Calculated properties

With DFT (PBEsol), we obtain for In2GaP3 [I-4m2] a modulus of rigidity (Hill average) of 37.05 GPa, a Young's modulus (Voigt–Reuss–Hill average) of 94.77 GPa, a C11 of 128.0 GPa, a C12 of 30.33 GPa and a C13 of 55.19 GPa. With GFN1-xTB (tight binding), we obtain for PbSi4C3Ge2 [R3m] (at 4 GPa) a N(E) within ~0.2 eV of EF of 0.159 states/eV per atom. With DFT-LDA, we obtain for Pb2HfZrO6 [P4/mmm] (remark: doubtful: it includes the strain energy of another functional's geometry) a heat of formation of -2.83 eV per atom. Calculations on LiMn2Te4 [Fd-3m] with DFT (PBE) yield a net magnetic moment μ of 1.00 Bohr magnetons per atom. As measured, CdV2P4O14 (P-1) has a volume of 11.79 Å³/atom (diffraction). Calculations on CdV2P4O14 [P-1] with PBE+U yield a cell volume per atom of 12.6 Å³/atom. With PET-OMAD-S (machine-learned potential), we obtain for HfWN2 [P-6m2] a cell volume per atom of 10.6 Å³/atom. Calculations on Pb3Mo2O7 [I4/mmm] with MACE-MPA-0 (machine-learned potential) yield a cell volume per atom of 14.7 Å³/atom. When HfO2 (phase not stated) is measured, the Poisson's ratio is 0.2. With SevenNet-0 (machine-learned potential), we obtain for rutile HfO2 [P42/mnm] a C44 of 90.90 GPa and a polycrystalline Poisson's ratio ν (Hill average) of 0.293.